Formula  Symmetry  Method  Remark  Result  experiment
Sb₂Si₂O₇  P3̄m1, no. 164  HSE06  -  calculated band gap 4.50 eV  -
epsilon-triiron carbide  -  r2SCAN  -  spin polarisation of the current 61 %; lowest plasma frequency of any direction 3.47 eV; highest plasma frequency of any direction 4.14 eV; resistivity times mean free path 13.8 10⁻¹⁶ Ω m²; resistivity times mean free path, along the best axis 11.5 10⁻¹⁶ Ω m²; resistivity times mean free path, along the worst axis 15.4 10⁻¹⁶ Ω m²  -
NaLi₂Sb  Fm3̄m, no. 225  r2SCAN with spin-orbit coupling  -  spin splitting at the conduction edge in r2SCAN 0.000 meV; spin splitting at the valence edge in r2SCAN 0.000 meV; split-off energy of the valence edge in r2SCAN 0.616 eV; linear coefficient of the conduction edge's spin splitting in r2SCAN 0.00 eV Å; linear coefficient of the valence edge's spin splitting in r2SCAN 0.00 eV Å  -
magnesium tetrahydridoborate (Mg(BH₄)₂)  I4̄m2, no. 119  r2SCAN  -  net moment 0.00 μB/atom  -
cubic strontium thorate  -  HSE06  -  calculated least direct gap 3.41 eV; density 6.55 g/cm³; energy above competing phases 324 meV/atom  SrThO3 (orthorhombic perovskite, Pnma): density 7.07 g/cm³ (theoretical density)
Ba2Nb3VO12  P1  r2SCAN  without LO-TO splitting  top optical phonon 869 cm-1  -
CdAlSbTe  R3m, no. 160  at 0 K, r2SCAN  -  largest clamped Pockels coefficient r 4.02 pm/V; largest clamped n³r 110.8 pm/V; clamped n³r over the permittivity along the field in the best direction 9.63 pm/V  -
NaB6  Pm-3m  r2SCAN  -  energy of formation -0.06 eV/atom  -
La₂Ga₂P  R3̄m, no. 166  r2SCAN+rVV10, from the Fermi surface  -  mean plasma frequency 2.75 eV  -
SrCaO2  I41/amd  HSE06  -  net moment 0.00 μB/atom  -
Sb3S4Cl  P21/m  r2SCAN  -  electronic permittivity 9.44  -
CrSiSe₃  R3̄, no. 148  r2SCAN+rVV10, averaged at 300 K  -  mean hole mass 0.76 mₑ  -
LiBeB₂N₃  Cmcm, no. 63  the Bethe-Salpeter equation (on r2SCAN's bands)  -  binding energy of the lowest singlet exciton by the Bethe-Salpeter equation 0.700 eV; height of the first bright exciton above the lowest singlet 0.000 meV; separation of the lowest singlet from the first that isn't dark 0.000 meV; total oscillator strength of the first bright exciton 4.75 per nm³; best-polarised oscillator strength of the first bright exciton 14.2 per nm³; height of the lowest singlet exciton above the lowest triplet 119.5 meV  -
LuPdZn  P-62m  linear response in PBEsol  -  electron-phonon coupling λ 0.60  -
LiCaCl₃  C2/m, no. 12  r2SCAN  -  net moment 0.00 μB/atom  -
bismuth orthotantalate (BiTaO₄)  C222₁, no. 20  r2SCAN  without LO-TO splitting  top optical phonon 899 cm-1  -
KLi2ThP2  P-3m1  r2SCAN  -  density 3.52 g/cm³; energy above competing phases 59 meV/atom; cohesive energy 3.75 eV/atom; states at Fermi level 0.33 per eV per atom  -
HfSnTe₄  Cmc2₁, no. 36  r2SCAN+rVV10  -  calculated band gap 0.35 eV  -
KCrSe₃  Cmcm, no. 63  r2SCAN+rVV10  -  net moment 0.00 μB/atom  -
Cs₂Sn₂O₃  I2₁3, no. 199  r2SCAN+rVV10  -  density 5.18 g/cm³; energy above competing phases -47 meV/atom; cohesive energy 4.06 eV/atom  Cs2Sn2O3 (orthorhombic, Pnma): density 4.84 g/cm³
Cs4BaI6  I4/mmm  r2SCAN  -  density 4.45 g/cm³; energy above competing phases 58 meV/atom; cohesive energy 2.93 eV/atom  -
SrAcAlO₄  C2/m, no. 12  r2SCAN  -  net moment 0.00 μB/atom  -
β-copper tetraiodomercurate  -  r2SCAN+rVV10  -  volume 32.1 Å³/atom  volume 32.45 Å³/atom (diffraction)
SrIn₄  I4/mmm, no. 139  r2SCAN, for the best-conducting or the mean polarisation  -  energy of the lowest plasmon for the best-conducting or the mean polarisation 10.95 eV  -